{"formula": "ZnV3", "sg": "P4/mmm", "xc": "BEEF-vdW", "volume [Å³/atom]": 13.8}
{"formula": "Heusler ScCu2In", "sg": "Fm-3m", "case": "-1% biaxial strain in the (001) plane", "xc": "DFT-LDA", "volume [Å³/atom]": 15.1, "observed": "unstrained ScCu2In (Fm-3m): volume = 16.09 Å³/atom (diffraction)"}
{"formula": "BaSi", "sg": "Imma", "xc": "DFT (PBEsol)", "density of states within about 0.2 eV of the Fermi level [states/eV per atom]": 0.388, "mean Fermi velocity [10⁵ m/s]": 4.998, "Drude plasma energy (mean over directions) [eV]": 3.232, "resistivity times mean free path, ρλ (mean over directions) [10⁻¹⁶ Ω m²]": 28.12}
{"formula": "Sc4Sb3Se", "sg": "Pm-3m", "xc": "DFT (PBEsol)", "formation energy [eV/atom]": -1.14}
{"formula": "Ti3Pt3Pb2Si", "sg": "P3m1", "xc": "SCAN+rVV10", "volume [Å³/atom]": 18.8}
{"formula": "Co2MnGd2", "sg": "Immm", "xc": "DFT (PBEsol)", "remark": "not the ground state", "volume [Å³/atom]": 17.1}
{"formula": "LaAsO4", "sg": "I41/a", "xc": "HSE06 hybrid DFT", "formation energy [eV/atom]": -2.49, "observed": "LaAsO4 (P21/c): formation enthalpy = -1556.9 kJ/mol (298 K)"}
{"formula": "Pt4Cu", "sg": "Fmmm", "xc": "MACE-MPA-0 (machine-learned potential)", "volume [Å³/atom]": 15.0}